DFT results

PET-OMat-S (machine-learned potential) predicts that TiTaRuPt [Pmmm] (remark: without LO-TO splitting) has a maximum zone-center phonon frequency (no LO-TO splitting) of 263 1/cm.
PET-OMat-S (machine-learned potential) gives Al2Cu [P-3m1] (remark: without LO-TO splitting) a maximum zone-center phonon frequency (no LO-TO splitting) of 342 1/cm.
LDA predicts that CoAl3 [Pm-3m, no. 221] (remark: without LO-TO splitting) has a maximum zone-center phonon frequency (no LO-TO splitting) of 422 1/cm.
GGA-PBE gives NbMo [Pm-3m] (remark: without LO-TO splitting) a maximum zone-center phonon frequency (no LO-TO splitting) of 247 1/cm.
GGA-PBEsol predicts that cubic Laves phase HfNi2 (remark: without LO-TO splitting) has a maximum zone-center phonon frequency (no LO-TO splitting) of 360 1/cm.
SevenNet-0 (machine-learned potential) predicts that HfVN2 [P4/mmm, no. 123] (remark: without LO-TO splitting) has a maximum zone-center phonon frequency (no LO-TO splitting) of 412 1/cm.
LDA predicts that 4H-SiC [P63mc] (+1.5% biaxial strain in the (0001) plane) (remark: without LO-TO splitting) has a maximum zone-center phonon frequency (no LO-TO splitting) of 904 1/cm. As measured, unstrained SiC (3-layer polytype, F-43m) has a highest zone-centre phonon of 795 cm⁻¹ (Raman).
PBE+D3(BJ) gives WSTe [R3m, no. 160] (shear strain of +0.75% between the [0001] and [1-100] directions) (remark: without LO-TO splitting) a maximum zone-center phonon frequency (no LO-TO splitting) of 396 1/cm.
MEAM (force field) gives B2 CoFe [Pm-3m] (-1% biaxial strain in the (001) plane) (remark: without LO-TO splitting) a maximum zone-center phonon frequency (no LO-TO splitting) of 292 1/cm.
MACE-MPA-0 (machine-learned potential) gives Ca3ZrCAs2 [P-6m2, no. 187] (remark: without LO-TO splitting) a maximum zone-center phonon frequency (no LO-TO splitting) of 387 1/cm.
MACE-MPA-0 (machine-learned potential) gives Ga2In2PSb3 [R3m, no. 160] (remark: without LO-TO splitting) a maximum zone-center phonon frequency (no LO-TO splitting) of 296 1/cm.
GGA-PBEsol predicts that WMoCSi [P3m1, no. 156] (remark: without LO-TO splitting) has a maximum zone-center phonon frequency (no LO-TO splitting) of 616 1/cm.